| Compound | Space group | Functional | Remark | ω<sub>max</sub>(Γ) [cm-1] | measured |
|---|---|---|---|---|---|
| In<sub>2</sub>GaSb<sub>2</sub>Bi | Imm2 | DFT (PBEsol) | without LO-TO splitting | 195 | - |
| ScAlO3 | R3c | DFT (PBEsol) | without LO-TO splitting | 698 | - |
| TiMoAl<sub>4</sub> | C2/m | DFT (PBEsol) | without LO-TO splitting | 429 | - |
| Cu4OSe | P-43m | DFT (PBEsol) | without LO-TO splitting | 602 | - |
| ordered Ta<sub>0.5</sub>Nb<sub>0.5</sub> | P2<sub>1</sub>/m | DFT (PBEsol) | without LO-TO splitting | 200 | - |
| Ga<sub>2</sub>Al<sub>2</sub>As<sub>3</sub>Sb | R3m | PET-OMat-S (machine-learned potential) | without LO-TO splitting | 355 | - |
| RuCuAl<sub>2</sub> | P4/mmm | DFT (PBE) | without LO-TO splitting | 396 | - |
| YTaO<sub>4</sub> | P2<sub>1</sub>/c | DFT (PBE) | without LO-TO splitting | 839 | YTaO4 (C2/c): highest zone-centre phonon 825 cm⁻¹ (powder, Raman at room temperature) |
| Al<sub>5</sub>PAs<sub>3</sub>Sb | R3m | DFT-LDA | without LO-TO splitting | 432 | - |
| Sc<sub>2</sub>In<sub>2</sub>AlN<sub>5</sub> | Imm2 | SevenNet-0 (machine-learned potential) | without LO-TO splitting | 578 | - |
| CoCuGeSi | Pmc2<sub>1</sub> | PET-OMat-S (machine-learned potential) | without LO-TO splitting | 375 | - |
| HfTiN | Cmmm | PET-MAD-S 1.6 (machine-learned potential) | without LO-TO splitting | 602 | - |